Simulation summary

1. NbN (space group I4$_{1}$md): DFT (r2SCAN) volume 10.9 Å³/atom; vs lab value: NbN (Fm-3m): volume = 10.57 Å³/atom (diffraction)
2. alpha′-Ag$_{3}$In (space group Pm-3m), (110) plane strained biaxially by +1%: SevenNet-l3i5 (machine-learned potential) volume 19.2 Å³/atom; vs lab value: unstrained Ag3In (Pm-3m): volume = 17.79 Å³/atom (diffraction)
3. AuAgZn6 (space group R-3m), at 7.5 GPa: PBEsol+D3(BJ) theoretical band gap 0.00 eV
4. CsB2C6 (space group Amm2), +1.6% uniaxial strain along [010]: WC (remark: doubtful: the k-mesh, or the interpolation on it, may be too coarse) density of states within about 0.2 eV of the Fermi level 0.233 states/eV per atom
5. HfNiSi (space group F-43m), (001) plane strained biaxially by +1.5%: DFT (r2SCAN) (remark: doubtful) mean electron effective mass 0.74 m_e
6. Ni$_{4}$GeSn (space group P-6m2), at a pressure of 7.5 GPa: AM05 density of states within about 0.2 eV of the Fermi level 0.599 states/eV per atom
7. KSc2TaO6 (space group P4mm): MACE-MPA-0 (machine-learned potential) formation energy -3.01 eV/atom
8. Ga$_{2}$InP$_{2}$As (space group Imm2): GFN1-xTB (tight binding) lowest optical phonon at the zone centre (negative if imaginary) 53.67 cm⁻¹